Computed values

Task: estimate the MACE-MPA-0+D3(BJ) (machine-learned potential) result for Ba2SeS in P4/mmm (+3.6% biaxial strain in the (001) plane).
Answer: lowest Γ-point phonon frequency excluding acoustic modes (imaginary reported as negative) 53.10 1/cm

Q: What does DFT-PBEsol give for In₄Sb₃I₃ in P2/m, No. 10 (-2.25% equibiaxial strain in (001))?
A: The cell parameter a is 7.124 angstrom, the lattice parameter b is 4.531 angstrom, the lattice parameter c is 9.934 angstrom, the volumetric mass density is 6.242 g/cc, the average nearest-neighbor distance is 2.909 angstrom and the d_min(I–first shell) is 2.891 angstrom.

Q: What does MACE-MPA-0 (machine-learned potential) give for MnFeNi in I4mm, No. 107?
A: The bulk elastic modulus is 112 GPa.

Task: estimate the rev-vdW-DF2 result for BN (boron nitride) in Fmm2, No. 42 (under uniaxial strain of +1.2% in the [100] direction).
Answer: m_h* (harmonic average over directions) 0.932 m_e, strain energy per atom 3.220 meV per atom and uniaxial normal stress (compression negative) 9.745 GPa

Q: What does LDA+SOC give for B2 ruthenium aluminide (uniaxial [001] strain of +2.4%, laterally clamped)?
A: The N(E) within ~0.2 eV of E_F is 0.820 states/eV per atom and the ⟨v_F⟩ is 5.299 10⁵ m/s.

Task: estimate the HSE06@PBE result for HfZr₃O₈ in P4̄m2, No. 115.
Answer: theoretical band gap 6.17 eV

Task: estimate the MACE-MPA-0 (machine-learned potential) result for GeHfO₃ in Amm2, No. 38.
Answer: enthalpy of formation -2.56 eV atom⁻¹

Task: estimate the DFT-PBE result for InGa₂AlO₆ in Cm, No. 8 (+1% equibiaxial strain in (010)) (remark: doubtful).
Answer: m_h* (harmonic average over directions) 4.648 m_e

Task: estimate the DFT (LDA) result for HgMnSeTe in R3̄m, No. 166.
Answer: N(E) within ~0.2 eV of E_F 0.569 states/eV per atom, spin polarization around the Fermi energy -33.89 % and maximum site-projected spin moment 2.573 μ_B

Q: What does vdW-DF-cx give for 4H-lead iodide in P6₃mc, No. 186?
A: The theoretical band gap is 2.17 eV.
When PbI2 (P63mc) is measured, the band gap is 2.44 eV (nanostructure, 27 nm, band-edge photoluminescence peak wavelength).

Q: What does SevenNet-0 (machine-learned potential) give for ScInSi₂O₇ in C2, No. 5?
A: The VRH shear modulus G is 60.96 GPa and the VRH-averaged elastic modulus E is 161.1 GPa.

Task: estimate the PET-OMAD-S (machine-learned potential) result for In3Ga5Sb8 in Pm.
Answer: mean atomic volume 30.8 A^3/atom

Task: estimate the PW91 result for Li₄TeO₅ in P1̄, No. 2 (-3% equibiaxial strain in (010)).
Answer: m_h* (harmonic average over directions) 1.915 m_e

Task: estimate the PET-OMAD-S (machine-learned potential) result for In₂GaN₃ in P3m1, No. 156.
Answer: elastic stiffness constant C44 49.72 GPa, ν_VRH 0.317, calculated Vickers hardness (empirical relation) 8.940 GPa, v_L (polycrystal) 5.746 km/s, transverse sound velocity v_t of the polycrystalline aggregate 2.977 km/s and elastic Debye temperature θ_D 410.2 K

Q: What does PBE+rVV10L give for SnSi4Ge5 in Cm (+1.6% uniaxial strain along [001]) (remark: doubtful: the gap is so narrow that the bands may be inverted)?
A: The m_h* (harmonic average over directions) is 0.108 m_e.

Q: What does HSEsol give for Ag5SbS4 in Cmc21?
A: The theoretical band gap is 1.32 eV.
As measured, it has a band gap of 1.62 eV (stephanite, powder, diffuse reflectance spectroscopy).